rhombohedral AlN2Zr (R-3m) by r2SCAN meta-GGA → net magnetization 0.00 Bohr magnetons per atom
AgBiTe2 (R-3m) by r²SCAN+rVV10 → net magnetization 0.00 Bohr magnetons per atom
orthorhombic BaCaSi (Pnma) by HSE06 hybrid DFT → net magnetization 0.00 Bohr magnetons per atom
tetragonal Ge3V5 (I4/mcm) by r2SCAN meta-GGA → net magnetization 0.00 Bohr magnetons per atom
Ti3MoN4 (Pm-3m) by r2SCAN meta-GGA → net magnetization 0.00 Bohr magnetons per atom
NaLaTa2O7 (I-4m2) by r2SCAN meta-GGA → net magnetization 0.00 Bohr magnetons per atom
Ga8BiAs7 (F-43m) by r2SCAN meta-GGA → net magnetization 0.00 Bohr magnetons per atom
hexagonal Co3Fe (P-6m2) by revTPSS → net magnetization 1.82 Bohr magnetons per atom
hexagonal B6C3Th2Y (P6/mmm) by r2SCAN meta-GGA → net magnetization 0.00 Bohr magnetons per atom
orthorhombic CoLa4O8 (Cmmm) by r²SCAN+U (remark: the magnetic order is undecided) → net magnetization 0.08 Bohr magnetons per atom
orthorhombic HfNiZr2 (Cmcm) by r2SCAN meta-GGA → net magnetization 0.00 Bohr magnetons per atom
hexagonal BaBe3O4 (P-62c) by r2SCAN meta-GGA → net magnetization 0.00 Bohr magnetons per atom
monoclinic GeS6Si2 (C2/c) by r2SCAN meta-GGA → net magnetization 0.00 Bohr magnetons per atom
antifluorite K2Te by r²SCAN+rVV10 → net magnetization 0.00 Bohr magnetons per atom
cubic Ba2O6TeZn (Fm-3m) by r2SCAN meta-GGA → net magnetization 0.00 Bohr magnetons per atom
Hf4N3 (R3m) by r2SCAN meta-GGA → net magnetization 0.10 Bohr magnetons per atom
orthorhombic Ga2O4V (Imma) by r²SCAN+U → net magnetization 0.00 Bohr magnetons per atom
cubic Pb3S4Sr (Pm-3m) by r²SCAN+rVV10 → net magnetization 0.00 Bohr magnetons per atom
hexagonal FeS8Ta4 (P63/mmc) by r2SCAN meta-GGA → net magnetization 0.26 Bohr magnetons per atom
Hf2Te3 (R-3) by vdW-DF-cx → net magnetization 0.00 Bohr magnetons per atom
tetragonal CdGeLi2S4 (I-4) by r2SCAN meta-GGA → net magnetization 0.00 Bohr magnetons per atom
orthorhombic Cu3O4Si (Cmme) by r²SCAN+U → net magnetization 0.00 Bohr magnetons per atom
rhombohedral CuGdO2 (R-3m) by r²SCAN+U+rVV10 → net magnetization 0.00 Bohr magnetons per atom
tetragonal BiIn (P4/nmm) by r2SCAN meta-GGA → net magnetization 0.00 Bohr magnetons per atom
agmantinite (Ag2MnS4Sn) by HSE06 hybrid DFT → net magnetization 0.00 Bohr magnetons per atom
LaPdGa3 (I-4m2) by r²SCAN+rVV10 → net magnetization 0.00 Bohr magnetons per atom
Al2GeO5 (Cmcm) by r2SCAN meta-GGA → net magnetization 0.00 Bohr magnetons per atom
cubic Ca3GaN (Pm-3m) by r2SCAN meta-GGA → net magnetization 0.00 Bohr magnetons per atom
cubic Dy4NiTl (F-43m) by r2SCAN meta-GGA (remark: 4f moments left out) → net magnetization 0.00 Bohr magnetons per atom
calcite-type BO3V by r2SCAN meta-GGA → net magnetization 0.40 Bohr magnetons per atom; vs measured: saturation moment per atom = 0.362 μB (single crystal, static magnetisation)
orthorhombic C3Nb2Zr (Immm) by r2SCAN meta-GGA → net magnetization 0.00 Bohr magnetons per atom
CsCl-type IrSc by r2SCAN meta-GGA → net magnetization 0.00 Bohr magnetons per atom